Benchmark for Ba2GeTe2Se2 (P21/m)

### Volume
| source | value | notes |
|---|---|---|
| r2SCANh | 34.67 Å³/atom | calculated |
| MACE-MPA-0 (machine-learned potential) | 35.2 Å³/atom | calculated |
| DFT (PBEsol) | 32.72 Å³/atom | calculated |
| r2SCAN+rVV10 | 33.76 Å³/atom | calculated |
| r2SCAN meta-GGA | 34.7 Å³/atom | calculated |
| lab | 33.13 Å³/atom | diffraction |